CaMgFeTe<sub>3</sub> (Pmc2<sub>1</sub>, orthorhombic) by r2SCAN -> highest magnetic moment on any atom 3.35 μ_B, magnetization 0.00 T, energy advantage of parallel spin alignment over the best alternative arrangement -53 meV per magnetic atom
FeB<sub>3</sub> (P-6m2, hexagonal) by r2SCAN -> highest magnetic moment on any atom 1.58 μ_B, magnetization 0.58 T, magnitude of the spin polarisation P at the Fermi energy 36 %, energy advantage of parallel spin alignment over the best alternative arrangement 22 meV per magnetic atom
Ir2SiO7 (C2/c) by r2SCAN+rVV10 -> highest magnetic moment on any atom 0.29 μ_B, magnetization 0.00 T, magnitude of the spin polarisation P at the Fermi energy 0.00 %, energy advantage of parallel spin alignment over the best alternative arrangement -13 meV per magnetic atom
CoAg<sub>6</sub>Sn (Pmmn, orthorhombic) by r2SCAN (remark: the magnetic order is undecided) -> highest magnetic moment on any atom 2.21 μ_B, magnetization 0.16 T, magnitude of the spin polarisation P at the Fermi energy 10 %, energy advantage of parallel spin alignment over the best alternative arrangement 1 meV per magnetic atom
NiCoO<sub>3</sub> (R3, rhombohedral) by r2SCANh -> highest magnetic moment on any atom 1.56 μ_B, magnetization 0.27 T, energy advantage of parallel spin alignment over the best alternative arrangement 11 meV per magnetic atom
Ti<sub>5</sub>Co<sub>2</sub>NiC<sub>5</sub> (Pmma, orthorhombic) by PBEsol (remark: the magnetic order is undecided) -> highest magnetic moment on any atom 1.32 μ_B, magnetization 0.32 T, magnitude of the spin polarisation P at the Fermi energy 55 %, energy advantage of parallel spin alignment over the best alternative arrangement 1 meV per magnetic atom
lithium iron arsenate (LiFeAsO<sub>4</sub>) (Pc, monoclinic) by r2SCAN+U (remark: the magnetic order is undecided) -> highest magnetic moment on any atom 3.37 μ_B, magnetization 0.00 T, energy advantage of parallel spin alignment over the best alternative arrangement 0.0 meV per magnetic atom
titanium monoxide (TiO) (Pm-3m, cubic) by r2SCAN+U -> highest magnetic moment on any atom 0.69 μ_B, magnetization 0.30 T, magnitude of the spin polarisation P at the Fermi energy 3 %, energy advantage of parallel spin alignment over the best alternative arrangement 11 meV per magnetic atom
Mn<sub>2</sub>Ga<sub>5</sub> (P4/mbm, tetragonal) by r2SCAN (remark: the magnetic order is undecided) -> highest magnetic moment on any atom 2.87 μ_B, magnetization 0.58 T, magnitude of the spin polarisation P at the Fermi energy 27 %, energy advantage of parallel spin alignment over the best alternative arrangement 1 meV per magnetic atom [lab value: ordered moment = 1.777 μB (for Mn, neutron diffraction), saturation moment per atom = 0.3871 μB (magnetisation measurement)]
rubidium ferrite (RbFeO<sub>2</sub>) (P4<sub>2</sub>/ncm, tetragonal) by r2SCAN+U -> highest magnetic moment on any atom 3.67 μ_B, magnetization 0.00 T, energy advantage of parallel spin alignment over the best alternative arrangement -311 meV per magnetic atom [lab value: RbFeO2 (Pbca): ordered moment = 3.925 μB (for Fe, neutron powder diffraction)]
FeScO3 (P63cm) by r2SCAN+U -> highest magnetic moment on any atom 3.85 μ_B, magnetization 0.00 T, energy advantage of parallel spin alignment over the best alternative arrangement -178.6 meV per magnetic atom [lab value: FeScO3 (R3c): ordered moment = 3.71 μB (for Fe, roughly, at 5 K)]
Ti<sub>3</sub>V<sub>2</sub>N<sub>5</sub> (P6<sub>3</sub>/mmc, hexagonal) by r2SCAN -> highest magnetic moment on any atom 1.14 μ_B, magnetization 0.00 T, magnitude of the spin polarisation P at the Fermi energy 0.00 %, energy advantage of parallel spin alignment over the best alternative arrangement -120 meV per magnetic atom
PtAu<sub>2</sub>CrO<sub>6</sub> (P2, monoclinic) by r2SCAN+U -> highest magnetic moment on any atom 2.22 μ_B, magnetization 0.21 T, magnitude of the spin polarisation P at the Fermi energy 60 %, energy advantage of parallel spin alignment over the best alternative arrangement 4 meV per magnetic atom
FeCoGe2 (C2/m) by r2SCAN -> highest magnetic moment on any atom 2.66 μ_B, magnetization 0.00 T, magnitude of the spin polarisation P at the Fermi energy 0.00 %, energy advantage of parallel spin alignment over the best alternative arrangement -73 meV per magnetic atom
Sr<sub>2</sub>CuFeN<sub>2</sub> (P4<sub>2</sub>/mnm, tetragonal) by r2SCAN -> highest magnetic moment on any atom 2.40 μ_B, magnetization 0.00 T, energy advantage of parallel spin alignment over the best alternative arrangement -20.1 meV per magnetic atom
Mg<sub>5</sub>CrAs<sub>4</sub> (Pmmn, orthorhombic) by r2SCAN+rVV10 -> highest magnetic moment on any atom 3.21 μ_B, magnetization 0.00 T, magnitude of the spin polarisation P at the Fermi energy 0.00 %, energy advantage of parallel spin alignment over the best alternative arrangement -7 meV per magnetic atom
MgFeGa (Pbcm, orthorhombic) by r2SCAN -> highest magnetic moment on any atom 2.56 μ_B, magnetization 0.00 T, magnitude of the spin polarisation P at the Fermi energy 0.00 %, energy advantage of parallel spin alignment over the best alternative arrangement -59.1 meV per magnetic atom
AgCu<sub>2</sub>AsO<sub>4</sub> (P1, triclinic) by r2SCAN+rVV10 -> highest magnetic moment on any atom 0.68 μ_B, magnetization 0.01 T, magnitude of the spin polarisation P at the Fermi energy 7 %, energy advantage of parallel spin alignment over the best alternative arrangement -15 meV per magnetic atom
Mn<sub>9</sub>Ga<sub>4</sub>Al<sub>3</sub> (P4/mmm, tetragonal) by r2SCAN -> highest magnetic moment on any atom 3.80 μ_B, magnetization 0.00 T, magnitude of the spin polarisation P at the Fermi energy 0.00 %, energy advantage of parallel spin alignment over the best alternative arrangement -63 meV per magnetic atom
CuCd<sub>2</sub>O<sub>3</sub> (Immm, orthorhombic) by r2SCAN+U -> highest magnetic moment on any atom 0.57 μ_B, magnetization 0.00 T, energy advantage of parallel spin alignment over the best alternative arrangement -149.5 meV per magnetic atom
PtAu<sub>2</sub>O<sub>5</sub> (Imma, orthorhombic) by r2SCAN (remark: the magnetic order is undecided) -> highest magnetic moment on any atom 0.28 μ_B, magnetization 0.06 T, magnitude of the spin polarisation P at the Fermi energy 35 %, energy advantage of parallel spin alignment over the best alternative arrangement 2 meV per magnetic atom
V<sub>2</sub>Pd<sub>5</sub>Cu (Cmmm, orthorhombic) by r2SCAN -> highest magnetic moment on any atom 1.76 μ_B, magnetization 0.02 T, magnitude of the spin polarisation P at the Fermi energy 2 %, energy advantage of parallel spin alignment over the best alternative arrangement -92 meV per magnetic atom
NbMo<sub>3</sub>Fe<sub>4</sub>Si<sub>3</sub>P (Pm, monoclinic) by r2SCAN -> highest magnetic moment on any atom 2.32 μ_B, magnetization 0.02 T, magnitude of the spin polarisation P at the Fermi energy 5 %, energy advantage of parallel spin alignment over the best alternative arrangement -36 meV per magnetic atom
Cs<sub>3</sub>NiO<sub>2</sub> (P4<sub>2</sub>/mnm, tetragonal) by r2SCAN (remark: the magnetic order is undecided) -> highest magnetic moment on any atom 0.82 μ_B, magnetization 0.07 T, energy advantage of parallel spin alignment over the best alternative arrangement 0.0 meV per magnetic atom
Y<sub>2</sub>TiAl (Fm-3m, cubic) by r2SCAN -> highest magnetic moment on any atom 1.99 μ_B, magnetization 0.00 T, magnitude of the spin polarisation P at the Fermi energy 0.00 %, energy advantage of parallel spin alignment over the best alternative arrangement -47 meV per magnetic atom
Sc2IrO6 (P-31m) by r2SCANh (remark: the magnetic order is undecided) -> highest magnetic moment on any atom 1.09 μ_B, magnetization 0.00 T, energy advantage of parallel spin alignment over the best alternative arrangement -117 meV per magnetic atom
Co<sub>3</sub>TiS<sub>5</sub> (C2/m, monoclinic) by r2SCAN+rVV10 -> highest magnetic moment on any atom 1.96 μ_B, magnetization 0.00 T, magnitude of the spin polarisation P at the Fermi energy 0.00 %
diiron arsenide (Fe<sub>2</sub>As) (P4/nmm, tetragonal) by r2SCAN+rVV10 -> highest magnetic moment on any atom 2.91 μ_B, magnetization 0.00 T, magnitude of the spin polarisation P at the Fermi energy 0.00 %, energy advantage of parallel spin alignment over the best alternative arrangement -5.7 meV per magnetic atom [lab value: ordered moment = 2.05 μB (for Fe, 290 K, Fe II site)]
BaCoInO<sub>4</sub> (P2<sub>1</sub>2<sub>1</sub>2<sub>1</sub>, orthorhombic) by r2SCAN+U -> highest magnetic moment on any atom 2.80 μ_B, magnetization 0.00 T, energy advantage of parallel spin alignment over the best alternative arrangement -12 meV per magnetic atom
Mn<sub>5</sub>Al<sub>2</sub>Si<sub>3</sub> (C2/m, monoclinic) by r2SCAN -> highest magnetic moment on any atom 2.88 μ_B, magnetization 0.00 T, magnitude of the spin polarisation P at the Fermi energy 0.00 %, energy advantage of parallel spin alignment over the best alternative arrangement -47 meV per magnetic atom
GeV<sub>3</sub>OS<sub>4</sub> (C2/m, monoclinic) by r2SCAN+rVV10 -> highest magnetic moment on any atom 1.80 μ_B, magnetization 0.00 T
MoSbO<sub>5</sub> (P-1, triclinic) by r2SCAN+rVV10 -> highest magnetic moment on any atom 0.33 μ_B, magnetization 0.00 T, energy advantage of parallel spin alignment over the best alternative arrangement -3 meV per magnetic atom